CuAu2 [P-3m1]
functional: WC
density of states within about 0.2 eV of the Fermi level: 0.285 states/eV per atom
mean Fermi velocity: 11.44 10⁵ m/s

eta2-CuAl
functional: EAM (force field)
volume: 13.4 Å³/atom
measured: volume 14.03 Å³/atom (diffraction)

silicon-I, (001) surface plane, H-capped slab of thickness 13.7 Å
functional: optB88-vdW
ionization potential: 5.14 eV

SnTiSrBaO6 [Pmm2]
functional: MACE-MPA-0 (machine-learned potential)
volume: 13.6 Å³/atom

In8As3PSb4 [P3m1]
functional: GGA-PBEsol
density: 5.562 g/cm³
mean distance to the nearest neighbour: 2.662 Å
lattice constant a: 8.859 Å
lattice constant c: 7.297 Å
mean distance from As to its 4 nearest neighbours: 2.681 Å
mean distance from P to its 4 nearest neighbours: 2.606 Å

Ga2Na2SiGe3O12 [P1]
functional: GGA-PBE
theoretical band gap: 3.17 eV

Ni4Pt [C2/m]
functional: GGA-PBEsol
formation energy: -0.02 eV/atom

HfZrO4 [P21/m], (001) surface, 14.3 Å film
functional: RPBE
remark: doubtful: it includes the strain energy of another functional's geometry
surface energy: 0.73 J/m2

WMoGe2Si2 [Cm], (010) surface, 6.6 Å film
functional: GGA-PBE
surface energy: 2.26 J/m2

AlScLa2O6 [R-3]
functional: GGA-PBE
remark: doubtful
electron effective mass: 2.65 m_e

Mg2CaSb2 [P-3m1], (0001) surface plane, film 15.2 angstroms in thickness
functional: HSE06@PBE
electron affinity: 2.37 eV

CaZrS3 [Pnma]
functional: GGA-PBEsol
formation energy: -1.82 eV/atom

AgTa2 [Cmmm], neutral Ta_Ag, supercell of 36 atoms, under silver-rich conditions
functional: MACE-MPA-0 (machine-learned potential)
formation energy: -1.06 eV

Ir3La [R-3m]
functional: DFT-LDA
volume: 17.9 Å³/atom

Ge2PBr, I_Br in a sheet, site fraction 1/8
functional: HSE06@PBE
remark: doubtful
ionization potential: 5.63 eV

TaVO5 [P21/m], (010) surface, 7.4 Å film
functional: HSE
ionization potential: 7.68 eV

SnSi5 [I-4m2], Bi_Sn, site fraction 1/5
functional: GGA-PBE
remark: doubtful: it includes the strain energy of another functional's geometry
substitution energy: 1.09 eV

GaIn3As4 [R3m], Cd_In (site 3 of 3), site fraction 1/12
functional: GGA-PBE
lattice constant a: 4.284 Å
lattice constant c: 42.27 Å
mean distance from the doped site to its 4 nearest neighbours: 2.634 Å
change in volume per atom: -0.273 %

GaSc5N6 [P4/mmm]
functional: PW91
theoretical gap between filled and empty levels: 0.063 eV

Pt2Th [Fd-3m], Sr_Th, site fraction 1/8
functional: r²SCAN
lattice constant a: 7.798 Å
mean distance from the doped site to its 16 nearest neighbours: 3.275 Å
change in volume per atom: -0.117 %

GaBP2 [R3m], (11-20) surface plane, film 3.5 angstroms in thickness
functional: optB88-vdW
remark: doubtful: it includes the strain energy of another functional's geometry
surface energy: 0.71 J/m2

Ag2S [Cmcm], (100) surface, 9.3 Å film
functional: GGA-PBE
remark: doubtful: it includes the strain energy of another functional's geometry
surface energy: 0.21 J/m2

Pt2GeSi [Pmma]
functional: r²SCAN
lattice constant a: 4.945 Å
lattice constant b: 4.949 Å
lattice constant c: 4.997 Å

Ti2FeS4 [C2/m], (001) surface plane, film 15.0 angstroms in thickness
functional: GGA-PBEsol
remark: doubtful
work function: 5.01 eV

MgP2SnS6 [C2], atomically thin sheet, 1L nanosheet
functional: r²SCAN+rVV10
ionization potential: 5.84 eV

Ti3Sn2Sb2 [C2/m]
functional: PET-OMat-S (machine-learned potential)
formation energy: -0.22 eV/atom

Ti3VO8 [C2/m]
functional: GGA-PBEsol
lattice constant a: 9.156 Å
lattice constant b: 5.826 Å
lattice constant c: 4.577 Å
density: 4.387 g/cm³
mean distance to the nearest neighbour: 1.921 Å
β of the conventional cell: 90.28 °

2H-tantalum disulfide [P63/mmc], atomically thin sheet, 1L nanosheet
functional: GGA-PBE
work function: 5.99 eV
measured: TaS2 (P63/mmc): work function 5.6 eV

α-quartz SiO2 [P3221], N substituting for O, 16.7% N
functional: GGA-PBEsol
net spin moment of the cell: 1 μB

rhombohedral boron nitride, atomically thin sheet, 5-layer slab
functional: rev-vdW-DF2
electron effective mass: 0.49 m_e

Ca10ZnCdO12 [C2/m]
functional: mBJ
remark: doubtful
hole mass (harmonic mean over directions): 1.450 m_e

RuAlLa [Imma]
functional: GGA-PBE
density: 7.317 g/cm³
mean distance to the nearest neighbour: 2.748 Å
lattice constant a: 5.877 Å
lattice constant b: 5.910 Å
lattice constant c: 6.977 Å
mean distance from Ru to its 6 nearest neighbours: 2.748 Å